| Crystal | Space group | Case | Method | V/N [A^3/atom] | lab value |
|---|---|---|---|---|---|
| KNaSb2O6 | No. 146 | - | GGA-PBE | 15.2 | - |
| potassium bismuth sulfide | No. 166 | - | DFT-LDA | 25.9 | volume 27.18 Å³/atom (293 K, diffraction) |
| In3Al3NSb5 | Pm | - | GGA-PBEsol | 27.4 | - |
| Co2NiCu | No. 160 | under biaxial strain of +1.6% in the (10-10) plane | GGA-PBEsol | 10.8 | - |
| YInN2 | No. 115 | - | MACE-MPA-0+D3(BJ) (machine-learned potential) | 17.1 | - |
| Hf2N2O | No. 12 | - | GGA-PBEsol | 11.6 | - |
| InGaAsSb | No. 8 | under biaxial strain of +1% in the (010) plane | GGA-PBEsol | 29.1 | - |
| wurtzite SiGe | P63mc | - | GGA-PBE | 22.1 | - |